DFT results

CoFe2O4 (Fd-3m) by DFT (PBEsol) => a-axis lattice constant 7.984 Å, crystal density 6.124 g/cm^3; vs experiment: a = 8.38 Å, density 5.29 g/cm³ (spinel, X-ray density)
monoclinic Al<sub>7</sub>GaP<sub>8</sub> (Pm), +1% [010] uniaxial strain by DFT (r2SCAN) => a-axis lattice constant 6.342 Å, lattice constant b 7.808 Å, c lattice constant 6.668 Å, crystal density 2.547 g/cm^3, mean nearest-neighbour distance 2.369 Å, minimum distance from Ga to its nearest neighbors 2.368 Å
cubic FeNbSb (F-43m) by DFT (PBEsol) => a-axis lattice constant 5.892 Å, crystal density 8.785 g/cm^3, mean nearest-neighbour distance 2.551 Å, minimum distance from Sb to its nearest neighbors 2.551 Å, longest Sb–X distance (X = first-shell neighbor) 2.551 Å; vs experiment: a = 5.949 Å (polycrystal, 95.1% dense, X-ray diffraction)
cubic O<sub>3</sub>PbV (Pm-3m), non-spin-polarized by DFT (PBE) => a-axis lattice constant 3.898 Å, crystal density 8.585 g/cm^3, mean nearest-neighbour distance 2.110 Å
tetragonal Al<sub>6</sub>MoTi (P4/mmm), -1% [001] uniaxial strain by DFT (PBE) => a-axis lattice constant 3.820 Å, c lattice constant 8.399 Å, crystal density 4.141 g/cm^3, mean nearest-neighbour distance 2.701 Å, minimum distance from Al to its nearest neighbors 2.701 Å, longest Al–X distance (X = first-shell neighbor) 2.848 Å
rhombohedral Na<sub>2</sub>NbO<sub>6</sub>Ta (R3), (0001)-plane biaxial strain: -2% by DFT (PBE) => a-axis lattice constant 5.269 Å, c lattice constant 16.07 Å, crystal density 5.361 g/cm^3, mean nearest-neighbour distance 1.992 Å, minimum distance from Nb to its nearest neighbors 1.900 Å, longest Nb–X distance (X = first-shell neighbor) 2.114 Å
tetragonal Br<sub>2</sub>LuO<sub>2</sub>Sc (P4mm), (001)-plane biaxial strain: -3.6% by PBE+D3(BJ) => a-axis lattice constant 3.537 Å, c lattice constant 8.526 Å, crystal density 6.411 g/cm^3, mean nearest-neighbour distance 2.388 Å, minimum distance from Sc to its nearest neighbors 2.062 Å, longest Sc–X distance (X = first-shell neighbor) 2.062 Å
monoclinic AsGa<sub>6</sub>Sb<sub>5</sub> (Cm) by DFT (r2SCAN) => a-axis lattice constant 18.61 Å, lattice constant b 4.291 Å, c lattice constant 8.581 Å, crystal density 5.488 g/cm^3, mean nearest-neighbour distance 2.589 Å, interaxial angle β in the conventional cell 103.3 °
L10 FePt (P4/mmm) by DFT (PBE) => a-axis lattice constant 2.726 Å, c lattice constant 3.767 Å, crystal density 14.89 g/cm^3, mean nearest-neighbour distance 2.695 Å, minimum distance from Fe to its nearest neighbors 2.695 Å, longest Fe–X distance (X = first-shell neighbor) 2.726 Å; vs experiment: a = 2.72, c = 3.72 Å (tetragonal, primitive tetragonal cell, X-ray powder diffraction); FePt (tetraferroplatinum, tetragonal, P4/mmm): density 15.16 g/cm³
cubic AlFeLa<sub>2</sub>O<sub>6</sub> (Fm-3m) by DFT (PBE) (remark: not the ground state) => a-axis lattice constant 7.631 Å, crystal density 6.826 g/cm^3, mean nearest-neighbour distance 2.056 Å
monoclinic HfSi<sub>4</sub>Ti<sub>3</sub> (Pm), (001)-plane biaxial strain: -4.5% by DFT (PBE) => a-axis lattice constant 4.850 Å, lattice constant b 3.515 Å, c lattice constant 6.947 Å, crystal density 6.091 g/cm^3, mean nearest-neighbour distance 2.441 Å, minimum distance from Si to its nearest neighbors 2.345 Å
tetragonal Pb<sub>5</sub>SSe<sub>4</sub> (I4/mmm), (110)-plane biaxial strain: -1.5% by DFT (PBEsol) => a-axis lattice constant 4.263 Å, c lattice constant 29.86 Å, crystal density 8.471 g/cm^3, mean nearest-neighbour distance 2.962 Å, minimum distance from Pb to its nearest neighbors 2.913 Å, longest Pb–X distance (X = first-shell neighbor) 3.042 Å
Cr4MnIn (P63mc) by DFT (PBE) => a-axis lattice constant 4.839 Å, c lattice constant 7.907 Å
Ba2LaTaO6 (R-3) by DFT (PBE) => a-axis lattice constant 6.200 Å, c lattice constant 14.93 Å, crystal density 6.921 g/cm^3, mean nearest-neighbour distance 2.203 Å, minimum distance from O to its nearest neighbors 2.022 Å, longest O–X distance (X = first-shell neighbor) 2.022 Å
trigonal AsGaInP (P3m1), (0001)-plane biaxial strain: -0.8% by DFT (PBEsol) => a-axis lattice constant 4.024 Å, c lattice constant 6.769 Å, crystal density 5.082 g/cm^3, mean nearest-neighbour distance 2.463 Å, minimum distance from As to its nearest neighbors 2.447 Å, longest As–X distance (X = first-shell neighbor) 2.554 Å
orthorhombic BaO<sub>3</sub>Ti by DFT (PBEsol) => a-axis lattice constant 3.956 Å, lattice constant b 5.674 Å, c lattice constant 5.696 Å, crystal density 6.057 g/cm^3, mean nearest-neighbour distance 2.068 Å, minimum nearest-neighbour distance for Ti 1.865 Å; vs experiment: a = 3.99, b = 5.669, c = 5.682 Å (diffraction, on the paper's own axes); BaO3Ti (perovskite, P4mm): density 6.02 g/cm³
tetragonal B<sub>2</sub>CdSbSc<sub>6</sub> (P4/mmm) by DFT (PBEsol) => a-axis lattice constant 4.599 Å, c lattice constant 9.286 Å, crystal density 4.443 g/cm^3, mean nearest-neighbour distance 2.491 Å, minimum distance from Cd to its nearest neighbors 3.252 Å, longest Cd–X distance (X = first-shell neighbor) 3.259 Å
monoclinic FeNaO<sub>6</sub>Sn<sub>2</sub> (C2/c) by DFT (r2SCAN) (remark: not the ground state) => a-axis lattice constant 11.52 Å, lattice constant b 8.980 Å, c lattice constant 5.778 Å, crystal density 4.946 g/cm^3, mean nearest-neighbour distance 2.019 Å, interaxial angle β in the conventional cell 112.1 °
tetragonal LuNaSSe (I4<sub>1</sub>md), +1.5% [110] uniaxial strain by DFT (PBE) => a-axis lattice constant 5.638 Å, c lattice constant 11.68 Å, crystal density 5.530 g/cm^3, mean nearest-neighbour distance 2.732 Å, minimum distance from S to its nearest neighbors 2.652 Å, longest S–X distance (X = first-shell neighbor) 2.996 Å
tetragonal Ba<sub>3</sub>HfO<sub>9</sub>Sn<sub>2</sub> (P4/mmm), external pressure of 3 GPa by DFT (PBEsol) => a-axis lattice constant 4.123 Å, c lattice constant 12.31 Å, crystal density 7.713 g/cm^3, mean nearest-neighbour distance 2.225 Å, ⟨d<sub>NN</sub>⟩ (Sn site, 6-fold coordination) 2.057 Å
orthorhombic AlCoHgO<sub>4</sub> (Imma) by PBE+U => a-axis lattice constant 5.985 Å, lattice constant b 6.116 Å, c lattice constant 8.505 Å
orthorhombic N<sub>2</sub>NbTa (Amm2), -1% [100] uniaxial strain by DFT (r2SCAN) => a-axis lattice constant 5.556 Å, lattice constant b 2.968 Å, c lattice constant 15.41 Å, crystal density 11.84 g/cm^3, mean nearest-neighbour distance 2.193 Å, minimum distance from N to its nearest neighbors 2.183 Å
ScGe2SbTe5 (P3m1) by rVV10 => a-axis lattice constant 4.283 Å, c lattice constant 17.28 Å, crystal density 5.744 g/cm^3, mean nearest-neighbour distance 2.963 Å
hexagonal AlB<sub>2</sub>N<sub>3</sub> (P-6m2), external pressure of 2 GPa by PBE+D3(BJ) => a-axis lattice constant 2.683 Å, crystal density 2.548 g/cm^3, mean nearest-neighbour distance 1.591 Å, minimum distance from N to its nearest neighbors 1.549 Å, longest N–X distance (X = first-shell neighbor) 1.675 Å
triclinic MnNaO<sub>2</sub> (P-1), (001)-plane biaxial strain: -1.2% by DFT (PBEsol) => a-axis lattice constant 2.796 Å, lattice constant b 3.144 Å, c lattice constant 5.559 Å, crystal density 4.325 g/cm^3, mean nearest-neighbour distance 2.008 Å, minimum distance from Na to its nearest neighbors 2.336 Å; vs experiment: unstrained MnNaO2 (β, Pmmn): density 4.2 g/cm³
tetragonal Bi<sub>2</sub>GaIn (P4/mmm), (001)-plane biaxial strain: +1.5% by DFT (PBE) => a-axis lattice constant 4.094 Å, c lattice constant 6.813 Å, crystal density 8.763 g/cm^3, mean nearest-neighbour distance 3.328 Å, minimum distance from Bi to its nearest neighbors 3.298 Å, longest Bi–X distance (X = first-shell neighbor) 4.094 Å
NaTlNi2O3 (P212121) by PBE+U => a-axis lattice constant 6.371 Å, lattice constant b 6.379 Å, c lattice constant 9.369 Å
MoSi2-type Al<sub>2</sub>Os, (001)-plane biaxial strain: +1.6% by DFT (PBE) => a-axis lattice constant 3.235 Å, c lattice constant 8.251 Å, crystal density 9.394 g/cm^3, mean nearest-neighbour distance 2.653 Å, minimum distance from Os to its nearest neighbors 2.653 Å, longest Os–X distance (X = first-shell neighbor) 3.235 Å; vs experiment: unstrained Al2Os (I4/mmm): a = 3.162, c = 8.302 Å
rhombohedral In<sub>2</sub>SSe (R3m), (0001)-plane biaxial strain: +1.5% by PBE+D3(BJ) => a-axis lattice constant 4.019 Å, c lattice constant 24.22 Å, crystal density 5.010 g/cm^3, mean nearest-neighbour distance 2.612 Å, minimum distance from In to its nearest neighbors 2.569 Å, longest In–X distance (X = first-shell neighbor) 2.799 Å
YNbO4 (P2/c), started as P2/c by DFT (PBEsol) => a-axis lattice constant 5.090 Å, lattice constant b 5.394 Å, c lattice constant 5.281 Å, crystal density 5.662 g/cm^3, mean nearest-neighbour distance 1.967 Å, interaxial angle β in the conventional cell 96.11 °; vs experiment: YNbO4 (C2/c): density 5.52 g/cm³
monoclinic C<sub>2</sub>N<sub>4</sub>NbTa<sub>5</sub> (Cm) by DFT (r2SCAN) => a-axis lattice constant 10.49 Å, lattice constant b 5.847 Å, c lattice constant 5.248 Å, crystal density 12.78 g/cm^3, mean nearest-neighbour distance 2.094 Å, interaxial angle β in the conventional cell 119.5 °
V (Im-3m) by DFT (PBEsol) => a-axis lattice constant 2.960 Å, crystal density 6.525 g/cm^3, mean nearest-neighbour distance 2.563 Å, minimum distance from V to its nearest neighbors 2.563 Å, longest V–X distance (X = first-shell neighbor) 2.563 Å; vs experiment: a = 3.039 Å (bcc), density 5.96 g/cm³ (cubic)